As measured, ZrCo2 (Fd-3m) has a formation enthalpy of -107 kJ/mol (298 K, direct synthesis calorimetry). r²SCAN gives C15 ZrCo2 an enthalpy of formation of -0.21 eV/atom.
r²SCAN gives Zr3NbC4 in Pm-3m, No. 221 an enthalpy of formation of -0.91 eV/atom.
r²SCAN gives Sc2TiIr5B2 in P4/mbm an enthalpy of formation of -0.97 eV/atom.
r2SCAN+rVV10 predicts that NaCd4O5 in Immm, No. 71 has an enthalpy of formation of -1.26 eV/atom.
Boltzmann equation in r2SCAN gives Na3CuO2 in P4_2/mnm, No. 136 an off-diagonal fraction κOD/κL at room temperature (BTE, r2SCAN) of 15.21 %, a r2SCAN Boltzmann-transport lattice thermal conductivity anisotropy (highest/lowest direction) at room temperature of 1.28, a smallest principal value of the lattice thermal conductivity tensor at room temperature from the Boltzmann transport equation with r²SCAN of 2.51 W/mK, a mean relative phonon linewidth at room temperature (BTE, r2SCAN) of 3.43 % and an average lattice thermal conductivity at room temperature (r2SCAN) of 2.74 W/mK.
Boltzmann equation in the hybrid HSE06 predicts that YGaN2 in Pmc2_1, No. 26 has an off-diagonal share of the lattice thermal conductivity at room temperature in an HSE06 BTE calculation of 0.96 %, a highest-to-lowest directional ratio of lattice thermal conductivity κl at room temperature obtained by solving the BTE with HSE06 of 1.67, a phonon thermal conductivity κph in the direction where it is lowest, from the Boltzmann equation with HSE06 at room temperature of 12.51 W/mK, an avg. phonon linewidth/frequency (300 K, BTE, HSE06) of 1.35 % and an orientation-averaged phonon thermal conductivity at room temperature calculated with the HSE06 hybrid functional of 18.1 W/mK.
AMSET without the carriers' screening of phonons (r2SCAN's bands fitted to HSE06's, with spin-orbit coupling) predicts that LiCuIn2Te4 in I-4, No. 82 has a relative contribution of polar optical phonons to hole scattering in the pure crystal at 900 K of 94 %, a best-to-worst-axis S²σ ratio at 900 K from AMSET, at the hole concentration that maximises the best-axis S²σ of 1.0, an AMSET best-axis power factor S²σ at optimal hole doping at 900 K of 19.1 μW/(cm K²), a p-type conductivity at p = 10¹⁹ cm⁻³ and 900 K (AMSET) of 32 S/cm and a μh (p = 10¹⁹ cm⁻³, 900 K, AMSET) of 20 cm²/(V s).
Boltzmann equation in r2SCAN+U gives BaCo2Si2O7 in C2/c a relative contribution of phonon coherences to the lattice thermal conductivity at room temperature (BTE, r2SCAN+U) of 26.00 % and a mean relative phonon linewidth at room temperature (BTE, r2SCAN+U) of 3.00 %.
HSE gives CdC6O2N10H8 in P21/c a calculated minimum direct band gap of 5.98 eV and a calculated band gap with SOC of 5.97 eV.
HSE gives AuSbSe in Pca2_1, No. 29 a calculated minimum direct band gap of 0.95 eV.
HSE06 without spin-orbit coupling, at 300 K predicts that orthorhombic distrontium germanide (carriers: holes) has a HSE06 hole DOS effective mass without spin-orbit coupling of 1.34 m₀.
r²SCAN gives SrB6 (strontium hexaboride) in Pm-3m, No. 221 a net magnetic moment μ of 0.00 μB/atom.
As measured, CuAlSe2 (I-42d) has a volume of 21.54 Å³/atom (diffraction). HSE predicts that chalcopyrite copper aluminum diselenide in I-42d, No. 122 has an average volume per atom of 21.9 Å³ per atom.
r²SCAN gives the (010) surface of MgF2 in Pbcn a surface energy per unit area of 0.89 J m-2.
r²SCAN predicts that La5AlSi2O13 in P21/m has a shear modulus of elasticity of 56 GPa and a Young modulus of 147 GPa.
r²SCAN predicts that ZrSiS (zirconium silicon sulfide) in P4/nmm, No. 129 has an enthalpy of formation of -1.36 eV/atom.
r2SCAN, from the optical spectrum predicts that Ti2NbSn in P4_2/mmc, No. 131 has a conduction-electron plasma energy of 3.27 eV.
r²SCAN gives the (221) surface plane of Zr2MoSi2 in P4/mbm, No. 127 a surface energy per unit area of 2.31 J m-2.
GGA-PBEsol gives BaAgO2 in P4/mmm, No. 123 a line resistivity at 8 nm linewidth and 300 K (square cross-section) of 19.3 μΩ cm.
r²SCAN predicts that Na2CeO3 in C2/c has a net magnetic moment μ of 0.00 μB/atom.
Measurements on In2S3 (I41/amd) find a band gap of 2.1 eV. HSE predicts that In2S3 in R-3c has a calculated bandgap energy of 1.48 eV.
r2SCAN+rVV10 with independent particles and HSE06's gap gives BaAg2SiS4 in I222, No. 23 (gap: HSE06, wavelength: 589, thickness: 500) a polarization anisotropy of the absorption onset of 0.18 eV, an α(589 nm) of 0.00 per μm, a theoretical maximum solar cell efficiency for a film 500 nm thick of 3.2 % and an IPA optical dielectric constant of 5.67.
r²SCAN predicts that Hf2ZrN2 in R-3m, No. 166 has an enthalpy of formation of -1.63 eV/atom.
HSE predicts that wurtzite-stannite copper zinc silicon selenide has a net magnetic moment μ of 0.00 μB/atom.